DFT results

As measured, unstrained Ba3BPO3 (P63/mmc) has a volume of 22.13 Å³/atom (diffraction). Within PBE, hexagonal Ba$_{3}$BPO$_{3}$ (P6$_{3}$/mmc) (+1% biaxial strain parallel to (0001)) is found to have a volume of 23.7 Å^3/atom.

Within SevenNet-l3i5 (machine-learned potential), monoclinic Ti$_{2}$ZrHfO$_{8}$ (Pm) (+1.6% biaxial strain parallel to (001)) is found to have a volume of 19.3 Å^3/atom.

hexagonal B$_{3}$N$_{2}$Sb (P6$_{3}$/mmc) was studied in LDA, where its volume equals 13.1 Å^3/atom.

Within PBEsol, orthorhombic NaBH$_{4}$ (sodium tetrahydroborate) (Cmcm) is found to have a volume of 9.6 Å^3/atom.

When unstrained NiAl (Pm-3m) is measured, the volume is 11.96 Å³/atom (diffraction). Within PBEsol, CsCl-type nickel monoaluminide (+0.75% biaxial strain parallel to (111)) is found to have a volume of 11.8 Å^3/atom.

tetragonal SrIBr (strontium bromoiodide) (P4/nmm) (P = 0.5 GPa) was studied in PBE+D3(BJ), where its volume equals 36.7 Å^3/atom.

Within PBE, monoclinic Si$_{6}$Ge$_{3}$CSn$_{2}$ (Cm) is found to have a volume of 21.5 Å^3/atom.

cubic Ti$_{2}$LaCaO$_{6}$ (Fm$\bar{3}$m) was studied in PBE, where its volume equals 12.0 Å^3/atom.

Within MACE-MPA-0 (machine-learned potential), CaHgP (P-62m) is found to have a volume of 23.4 Å^3/atom.

Within PBE+D3(BJ), hexagonal Mo$_{3}$TiS$_{8}$ (P$\bar{6}$m2) is found to have a volume of 17.5 Å^3/atom.

W2O3S3 (Cmm2) (at 4 GPa) was studied in rev-vdW-DF2, where its volume equals 19.7 Å^3/atom.

tetragonal SnTiSr$_{2}$O$_{6}$ (P4/mmm) was studied in r2SCAN, where its volume equals 12.7 Å^3/atom.